First-principles data

Within GGA-PBE, Al8C3Si3 [Cm] (-2% biaxial strain in the (001) plane) is found to have a lattice constant a of 18.52 Å, a lattice constant b of 3.094 Å, a lattice constant c of 7.610 Å, a density of 2.573 g/cm³, a mean distance to the nearest neighbour of 2.136 Å and a shortest distance from C to its first shell of neighbours of 1.961 Å. Within GGA-PBEsol, Y2GeSiO7 [Cm] (-1% uniaxial strain along [001]) is found to have a lattice constant a of 6.929 Å, a lattice constant b of 9.082 Å, a lattice constant c of 4.798 Å, a density of 4.390 g/cm³, a mean distance to the nearest neighbour of 1.783 Å and a shortest distance from Y to its first shell of neighbours of 2.207 Å. Within GGA-PBE, CuBiSCl2 [Cmcm, no. 63] is found to have a lattice constant a of 4.081 Å, a lattice constant b of 13.13 Å, a lattice constant c of 8.460 Å, a density of 5.499 g/cm³, a mean distance to the nearest neighbour of 2.556 Å and a shortest distance from Bi to its first shell of neighbours of 2.728 Å. Experiment gives it a = 3.969, b = 12.786, c = 8.597 Å (X-ray diffraction on powder and single crystals, on the paper's own axes). Ta2O5 (tantalum oxide) [Pmm2, no. 25] ((100) biaxial strain, ε = +1%) was studied in GGA-PBE, where its lattice constant a equals 3.859 Å, its lattice constant b equals 7.490 Å, its lattice constant c equals 6.293 Å, its density equals 8.068 g/cm³, its mean distance to the nearest neighbour equals 1.951 Å and its shortest distance from O to its first shell of neighbours equals 1.926 Å. In the lab, unstrained Ta2O5 (β, orthorhombic) shows a density of 8.18 g/cm³. Within GGA-PBEsol, the Co-Zn-Sn compound Co2ZnSn [P4/mmm, no. 123] (ferromagnetic order) is found to have a lattice constant a of 3.025 Å, a lattice constant c of 5.669 Å, a density of 9.665 g/cm³ and a mean distance to the nearest neighbour of 2.550 Å. ordered TiGa0.5Al0.5 [Pmmm, no. 47] ((001) biaxial strain, ε = +2%) was studied in GGA-PBE, where its lattice constant a equals 2.881 Å, its lattice constant b equals 4.110 Å, its lattice constant c equals 5.549 Å, its density equals 4.863 g/cm³, its mean distance to the nearest neighbour equals 2.773 Å and its shortest distance from Ga to its first shell of neighbours equals 2.774 Å. ordered Hf0.25Zr0.25Ti0.5N [Pmmm, no. 47] ((010) biaxial strain, ε = -0.8%) was studied in GGA-PBEsol, where its lattice constant a equals 3.084 Å, its lattice constant b equals 4.396 Å, its lattice constant c equals 6.171 Å, its density equals 8.367 g/cm³, its mean distance to the nearest neighbour equals 2.174 Å and its shortest distance from Zr to its first shell of neighbours equals 2.198 Å. ordered W0.5Mo0.5S2 [P-3m1, no. 164] ((0001) biaxial strain, ε = -1%) was studied in PBE+D3(BJ), where its lattice constant a equals 3.119 Å, its lattice constant c equals 24.28 Å, its density equals 6.622 g/cm³, its mean distance to the nearest neighbour equals 2.397 Å, its shortest distance from S to its first shell of neighbours equals 2.393 Å and its longest distance from S to its first shell of neighbours equals 2.401 Å. Al3As2Sb [I-4m2, no. 119] was studied in GGA-PBEsol, where its lattice constant a equals 4.135 Å, its lattice constant c equals 17.48 Å, its density equals 3.918 g/cm³ and its mean distance to the nearest neighbour equals 2.508 Å. Within GGA-PBE, GeSiCSn [R3m, no. 160] ((10-10) biaxial strain, ε = -1.2%) is found to have a lattice constant a of 3.734 Å, a lattice constant c of 37.64 Å, a density of 5.133 g/cm³, a mean distance to the nearest neighbour of 2.165 Å, a shortest distance from Si to its first shell of neighbours of 1.908 Å and a longest distance from Si to its first shell of neighbours of 2.392 Å. ordered Hf0.5Zr0.5O2 [Pmmn, no. 59] (+1% uniaxial strain parallel to [100]) was studied in GGA-PBE, where its lattice constant a equals 3.641 Å, its lattice constant b equals 3.584 Å, its lattice constant c equals 10.50 Å, its density equals 8.087 g/cm³, its mean distance to the nearest neighbour equals 2.071 Å and its shortest distance from Hf to its first shell of neighbours equals 2.062 Å. Within r2SCAN meta-GGA, ordered SrZr0.5Ti0.5O3 [Pmm2, no. 25] (at a pressure of 4 GPa) is found to have a lattice constant a of 4.014 Å, a lattice constant b of 7.950 Å, a lattice constant c of 4.064 Å, a density of 5.254 g/cm³, a mean distance to the nearest neighbour of 2.090 Å and a shortest distance from Sr to its first shell of neighbours of 2.690 Å. Within PBE+D3(BJ), ordered HfBr1.5Cl1.5 [Cm, no. 8] ((001) biaxial strain, ε = -2%) is found to have a lattice constant a of 5.916 Å, a lattice constant b of 10.70 Å, a lattice constant c of 6.431 Å, a density of 5.734 g/cm³, a mean distance to the nearest neighbour of 2.530 Å and a shortest distance from Cl to its first shell of neighbours of 2.457 Å. ordered Sn0.5Ge0.5 [Pmma, no. 51] was studied in GGA-PBEsol, where its lattice constant a equals 4.301 Å, its lattice constant b equals 4.323 Å, its lattice constant c equals 6.153 Å, its density equals 5.554 g/cm³, its mean distance to the nearest neighbour equals 2.590 Å and its shortest distance from Sn to its first shell of neighbours equals 2.647 Å. Within GGA-PBEsol, CePtSn [Pnma] is found to have a lattice constant a of 7.246 Å, a lattice constant b of 4.576 Å, a lattice constant c of 7.986 Å, a density of 11.38 g/cm³ and a mean distance to the nearest neighbour of 2.793 Å. In experiments on it, a = 7.469, b = 4.629, c = 8.019 Å (powder, X-ray diffraction, on the paper's own axes). Within DFT-LDA, L10 NiCu [P4/mmm] (+1% uniaxial strain along [110]) is found to have a lattice constant a of 2.446 Å, a lattice constant c of 3.495 Å, a density of 9.707 g/cm³, a mean distance to the nearest neighbour of 2.446 Å, a shortest distance from Ni to its first shell of neighbours of 2.446 Å and a longest distance from Ni to its first shell of neighbours of 2.468 Å.